Simulation summary

| formula | space group | system | method | remark | result | expt. |
|---|---|---|---|---|---|---|
| TiSiO₄ | #5 | N substitutional on O (NO) (site 5 of 5), 12.5% N substitution | HSE06 hybrid DFT | - | theoretical largest E_g near the Fermi energy 2.162 eV; theoretical gap between the highest occupied and lowest unoccupied levels 1.437 eV; total spin magnetic moment of the cell 1 μ_B; largest atomic spin magnetic moment 0.576 μ_B | - |
| Ge₂SiN₄ | #11 | neutral antisite Si on the Ge sublattice (SiGe) (site 2 of 2), 28-atom simulation cell | PBE0@PBE | - | theoretical largest E_g near the Fermi energy 5.259 eV; theoretical gap between the highest occupied and lowest unoccupied levels 5.259 eV | - |
| SiGe₃N₄O₂ | #1 | neutral H interstitial defect (Hᵢ), 30-atom simulation cell | DFT (PBE) | - | theoretical largest E_g near the Fermi energy 3.133 eV; theoretical gap between the highest occupied and lowest unoccupied levels 0.000 eV | - |
| SnRbCsI₆ | #216 | Te substitutional on I (TeI), 16.7% Te substitution | HSE06+D3(BJ) | doubtful: the moment doesn't fit the electron count, so bands are partly filled on this k-mesh | theoretical largest E_g near the Fermi energy 1.824 eV; theoretical gap between the highest occupied and lowest unoccupied levels 0.000 eV; total spin magnetic moment of the cell 1.25 μ_B; largest atomic spin magnetic moment 0.599 μ_B | - |
| AlBN2 | Pm | - | HSE06@PBE | - | theoretical largest E_g near the Fermi energy 2.628 eV; theoretical gap between the highest occupied and lowest unoccupied levels 2.628 eV | - |
| Ti₂Cl₃Br₃ | - | Pb substitutional on Ti (PbTi) in a sheet, 1 of 8 replaced | r2SCAN+rVV10 | doubtful: the cells may differ in a second way, such as a distortion that only some of them made, so their differences needn't come from the stated change | theoretical largest E_g near the Fermi energy 1.270 eV | - |
| MoWS₂Se₂ | #187 | neutral Se vacancy (VSe), -1.5% biaxial epitaxial strain on (0001) (ordered-phase indexing), 24-atom simulation cell | HSE06 hybrid DFT | - | theoretical largest E_g near the Fermi energy 0.812 eV; theoretical gap between the highest occupied and lowest unoccupied levels 0.812 eV | MoWS2Se2 (alloy, P63/mmc): optical gap 1.74 eV (nanostructure, UV-Vis absorbance) |
| VAsO₅ | #31 | - | HSE03 | - | theoretical largest E_g near the Fermi energy 2.860 eV; theoretical gap between the highest occupied and lowest unoccupied levels 2.860 eV | - |
| ZrHfBa₂O₆ | #123 | - | HSE06 hybrid DFT | - | theoretical largest E_g near the Fermi energy 4.867 eV; theoretical gap between the highest occupied and lowest unoccupied levels 4.867 eV | - |
| alumotantite (TaAlO₄) | - | - | r2SCAN+rVV10 | - | theoretical largest E_g near the Fermi energy 3.876 eV; theoretical gap between the highest occupied and lowest unoccupied levels 3.876 eV | - |
| Sb₂S₃ | #166 | I substitutional on S (IS) (3-fold site), 1 of 21 replaced | r2SCAN+D3(BJ) | - | theoretical largest E_g near the Fermi energy 0.514 eV; theoretical gap between the highest occupied and lowest unoccupied levels 0.000 eV | undoped Sb2S3 (stibnite, Pnma): band gap 1.72 eV |
| Al₃GaO₆ | #146 | - | r2SCAN meta-GGA | - | theoretical largest E_g near the Fermi energy 5.742 eV; theoretical gap between the highest occupied and lowest unoccupied levels 5.742 eV | Al3GaO6 (alloy, R-3c): band gap 7.88 eV (film, XPS energy-loss onset) |
| LuCsS₂ | #194 | neutral Lu vacancy (VLu), 32-atom simulation cell | DFT (PBEsol) | doubtful | theoretical largest E_g near the Fermi energy 1.840 eV | - |
| AlGaInSb₂As | #6 | - | LAK | - | theoretical largest E_g near the Fermi energy 0.418 eV; theoretical gap between the highest occupied and lowest unoccupied levels 0.418 eV | - |
| 3R-AlCuO₂ | - | Au substitutional on Al (AuAl), 1 of 7 replaced | mBJ | - | theoretical largest E_g near the Fermi energy 1.271 eV; theoretical gap between the highest occupied and lowest unoccupied levels 0.511 eV | - |
| Al₂Ga₃As₅ | #160 | Sb substitutional on As (SbAs) (site 1 of 5), 1 of 20 replaced | r2SCAN meta-GGA | - | theoretical largest E_g near the Fermi energy 1.253 eV; theoretical gap between the highest occupied and lowest unoccupied levels 1.253 eV | Al0.40Ga0.60As (alloy, F-43m): band gap 1.92 eV (film, 296 K, band-edge photoluminescence peak energy, composition by AES) |
| Li2NbBiO6 | R3 | Sn substituting for Bi, 1 in 4 | DFT-LDA | doubtful: the moment doesn't fit the electron count, so bands are partly filled on this k-mesh | theoretical largest E_g near the Fermi energy 1.709 eV; theoretical gap between the highest occupied and lowest unoccupied levels 0.000 eV | - |
| ZrLi₂TeO₆ | #146 | Nb substitutional on Te (NbTe), 1 of 4 replaced | DFT (PBEsol) | - | theoretical largest E_g near the Fermi energy 2.906 eV; theoretical gap between the highest occupied and lowest unoccupied levels 0.000 eV | undoped ZrLi2TeO6 (R3): optical gap 4.06 eV (at an unstated temperature) |
| Zn₂Cd₃MgS₆ | #156 | - | PBEsol0 | - | theoretical largest E_g near the Fermi energy 3.103 eV; theoretical gap between the highest occupied and lowest unoccupied levels 3.103 eV | - |
| GeSi₇ | #6 | Sn substitutional on Ge (SnGe), 1 of 4 replaced | HSE06@PBE | - | theoretical largest E_g near the Fermi energy 0.782 eV; theoretical gap between the highest occupied and lowest unoccupied levels 0.782 eV | - |
| BiSb3Se4Te2 | - | I substituting for Se (site 4 of 4) in a sheet, 1 in 8 | DFT (PBEsol) | - | theoretical largest E_g near the Fermi energy 0.699 eV; theoretical gap between the highest occupied and lowest unoccupied levels 0.000 eV | - |
| AgYO₂ | #194 | Hg substitutional on Ag (HgAg), at a (0001) biaxial strain of +1.2% (ordered structure's axes), site fraction 1/8 | HSE06@PBE | - | theoretical largest E_g near the Fermi energy 1.732 eV; theoretical gap between the highest occupied and lowest unoccupied levels 0.868 eV; total spin magnetic moment of the cell 1 μ_B; largest atomic spin magnetic moment 0.229 μ_B | - |
| Cd3SSe2 | I-4m2 | neutral Cd interstitial, 30-atom cell | DFT (PBE) | doubtful | theoretical largest E_g near the Fermi energy 0.478 eV | - |
| CdMgTe₂ | #156 | Bi substitutional on Te (BiTe) (next to 3 Cd and 1 Mg), 1 of 18 replaced | HSEsol | - | theoretical largest E_g near the Fermi energy 0.998 eV; largest atomic spin magnetic moment 0.361 μ_B | - |